Computed values

Calculations on chalcopyrite AGS (space group I-42d) with HSE06 yield a calculated direct band gap of 2.270 eV and a directionally averaged hole effective mass (harmonic mean) of 0.566 m₀. When it is measured, the band gap is 2.7 eV (chalcopyrite, 298 K).
Calculations on Cu2S3Ti (space group Cc) (in the unit cell of Cu2SnS3) with PBEsol yield a calculated direct band gap of 0.693 eV.
Calculations on Ga3Hf2 (space group Cmcm) (uniaxially strained by -0.75% along [010]) with PBEsol yield a volume per atom of 17 A^3/atom. When unstrained Ga3Hf2 (Fdd2) is measured, the volume is 17.53 Å³/atom (diffraction).
With r2SCAN, we obtain for orthorhombic iron tetraboride (+3% strain along [010], no Poisson relaxation) a DOS near EF (about ±0.2 eV) of 0.326 states/eV per atom, an E_strained − E_unstrained of 14.84 meV atom⁻¹ and an axial stress under uniaxial loading (tensile positive) of 22.05 GPa.
With HSE06, we obtain for CdHg2Se5Zn2 (space group R3m) a calculated direct band gap of 0.827 eV.
Calculations on Ag10Au2In3Bi (space group Pmmm) with MACE-MPA-0 (machine-learned potential) yield a volume per atom of 20 A^3/atom.
Calculations on C18H12N4 (space group P-1) (at 0.5 gigapascals) with rVV10 yield a volume per atom of 10 A^3/atom. Experimentally, C18H12N4 (P-1) at ambient pressure has a volume of 11.19 Å³/atom (295 K, diffraction).
With PBEsol+DMFT, we obtain for rhodium(IV) oxide (RhO2) (space group R-3m) a max. long-lived d moment (PM state) of 0.251 μB, a highest instantaneous on-site magnetic moment of the d electrons of 1.365 μB and a m*/m_band of 1.252.
With r2SCAN+D4, we obtain for B8 baria (-2% isotropic strain within the (10-10) plane) (remark: doubtful) an effective mass of electrons of 0.56 m₀. Experimentally, unstrained BaO (phase not stated) has an electron mass of 0.86 m_e (500 to 700 K, polaron, Hall mobility).
Calculations on CoGdPb5 (space group P4/mmm) with PBEsol+U+SOC yield a DOS near EF (about ±0.2 eV) of 0.655 states/eV per atom, a maximum local spin moment of 6.912 μB and a magnitude of the largest atomic orbital magnetic moment of 0.153 μB.
Calculations on VMo2TaSe8 (space group P3m1) (on the lattice of VMo2TaS8) with PBEsol+DMFT yield a max. long-lived d moment (PM state) of 0.511 μB, a highest instantaneous on-site magnetic moment of the d electrons of 1.858 μB and a m*/m_band of 1.244.
With LDA, we obtain for Ti3Pd5 (space group P4/mmm) a DOS near EF (about ±0.2 eV) of 0.708 states/eV per atom.